Calculated properties

[r2SCANh] ordered Cd0.75Hg0.25Te (Amm2): volume per atom = 37.0 A^3/atom
[LAK] YInO2S (P4mm) (remark: doubtful): directionally averaged hole effective mass (harmonic mean) = 0.805 m0
[PET-OMAD-S (machine-learned potential)] ordered PbS0.75Te0.25 (R3m) (remark: without LO-TO splitting): highest phonon wavenumber at q = 0 (without LO–TO splitting) = 237 cm-1
[PET-OMat-S (machine-learned potential)] ScHfIr2 (I4/mmm) (remark: without LO-TO splitting): highest phonon wavenumber at q = 0 (without LO–TO splitting) = 260 cm-1
[DFT-HSE06] LuCuO2 (P63/mmc): calculated smallest direct gap = 4.151 eV
[PET-OMAD-S (machine-learned potential)] Rb2H2S (I4/mmm): volume per atom = 22.4 A^3/atom
[DFT-r2SCAN] Ti2Pt2Ni2InAl (P-4m2), uniaxial [001] strain of -1%: lattice parameter along the a axis = 4.263 angstrom, unit cell dimension c = 6.448 angstrom, ρ_calc = 10.56 g/cm^3, mean nearest-neighbour distance = 2.623 angstrom, shortest Al–neighbor distance in the first coordination shell = 2.572 angstrom, longest Al–X distance (X = first-shell neighbor) = 2.594 angstrom
[LDA (VWN)] PtMn (P4/mmm), uniaxial [001] strain of +1.6%: net magnetization = 0.00 μ_B/atom
[r2SCAN+SOC] Zn6In2N (Fm-3m): calculated energy gap = 0.00 eV
[DFT-PBEsol] LiSbTe2 (R-3m): lowest zone-centre optic mode frequency (negative when imaginary) = 65.36 cm-1
[r2SCAN+D3(BJ)-ATM] In6Si5 (R-3c): ΔH_f = 0.23 eV atom⁻¹
[r2SCAN+D4+SOC] Ba4BiTe2Br (I4/mmm): volume per atom = 43.1 A^3/atom
[HSE03] Al2BAs3 (Imm2), biaxial ε_∥ = +1%, (100) plane: volume per atom = 19.8 A^3/atom
[PET-OMat-S (machine-learned potential)] LiFeF6 (R-3) (remark: without LO-TO splitting): highest phonon wavenumber at q = 0 (without LO–TO splitting) = 609 cm-1
[MACE-MPA-0+D3(BJ) (machine-learned potential)] BeCd3Te2Se2 (Cmm2): volume per atom = 28.0 A^3/atom
[DFT-r2SCAN] In2Ga2AsP2Sb (P2), biaxial ε_∥ = +1%, (100) plane: volume per atom = 25.9 A^3/atom
[DFT-r2SCAN] CdAlNO (Pmc2_1): CBM effective mass = 0.24 m0
[optB88-vdW] Ti2Pt2S3Se5 (Pm): density of states N(E) averaged over approximately E_F ± 0.4 eV = 0.266 states/eV per atom
[DFT-r2SCAN] NbPd3Zn2 (P4/mmm): lattice parameter along the a axis = 2.853 angstrom, unit cell dimension c = 10.78 angstrom, ρ_calc = 10.27 g/cm^3, mean nearest-neighbour distance = 2.668 angstrom
[DD-r2SCANH] SrBiBS4 (C2/m), biaxial ε_∥ = +1.2%, (100) plane: calculated smallest direct gap = 3.137 eV
[PET-OMat-S (machine-learned potential)] ordered In0.8Al0.2P (I-4) (remark: without LO-TO splitting): highest phonon wavenumber at q = 0 (without LO–TO splitting) = 397 cm-1
[DFT-HSE06] ZrMoZn4 (F-43m): density of states N(E) averaged over approximately E_F ± 0.2 eV = 0.329 states/eV per atom
[DFT-PBEsol] 9R-BaRuO3 (R-3m), +1.6% uniaxial strain along [0001] (remark: without LO-TO splitting): highest phonon wavenumber at q = 0 (without LO–TO splitting) = 651 cm-1 [lab value: unstrained BaRuO3 (9-layer polytype, R-3m): highest zone-centre phonon 625 cm⁻¹ (single crystal, 300 K, Raman scattering)]
[DFT-r2SCAN] NaCaAs (F-43m): volume per atom = 27.6 A^3/atom
[DFT-PBEsol] TlMnF6 (R-3): calculated energy gap = 0.00 eV
[LDA+SOC] MoSi2-type Ti2Zn: density of states N(E) averaged over approximately E_F ± 0.2 eV = 1.097 states/eV per atom, average Fermi velocity = 2.601 10⁵ m/s
[rVV10] Sn3Ge3Se2Te4 (Cm), at 6 GPa: volume per atom = 26.5 A^3/atom
[TM] NbPt (Pmma): density of states N(E) averaged over approximately E_F ± 0.2 eV = 0.843 states/eV per atom, average Fermi velocity = 4.103 10⁵ m/s
[DFT-PBEsol] Cd3ZnS2Te2 (Pmm2): directionally averaged hole effective mass (harmonic mean) = 0.169 m0, G_VRH = 17.29 GPa, Young's modulus (Voigt–Reuss–Hill average) = 46.74 GPa, Poisson's ratio (Voigt–Reuss–Hill average) = 0.352, aggregate compressional wave velocity V_P = 3.731 km s⁻¹
[DFT-PBEsol] MgPt6Al (P4/mmm): intrinsic resistivity at 300 K = 17.3 micro-ohm cm
[DFT-r2SCAN] NiAs2 (nickel diarsenide) (C2/c) (remark: doubtful): CBM effective mass = 0.63 m0
[DFT-HSE06] ordered YSb0.25As0.75 (Pm-3m): calculated energy gap = 0.00 eV